[self-consistent phonons (a learned potential corrected by r²SCAN, on DFT's structure as the potential relaxed it when warm)] Sc2S3 in Fddd, orthorhombic: equilibrium volume at 300 K (SCPH, r2SCAN-corrected MLIP) = 21.59 Å3/atom, vibrational anharmonicity σ at 300 K calculated by SCPH with an r2SCAN-corrected machine-learning force field = 0.21
[self-consistent phonons (a learned potential corrected by r²SCAN+rVV10, on DFT's structure as the potential relaxed it when warm)] Cs3CuTeS9 in Cmce: equilibrium volume at 300 K (SCPH, r2SCAN-corrected MLIP) = 30.04 Å3/atom, anharmonicity measure σ at 300 K from SCPH with an r2SCAN+rVV10-corrected potential = 0.29, anharmonicity measure σ^A at 300 K without zero-point motion (SCPH, r2SCAN-corrected potential) = 0.29; vs lab value: volume = 29.61 Å³/atom (diffraction)
[self-consistent phonons (a learned potential corrected by r²SCAN, on DFT's structure as the potential relaxed it when warm)] GaInZn2O5 in P6_3/mmc, hexagonal: equilibrium volume at 300 K (SCPH, r2SCAN-corrected MLIP) = 11.83 Å3/atom, vibrational anharmonicity σ at 300 K calculated by SCPH with an r2SCAN-corrected machine-learning force field = 0.24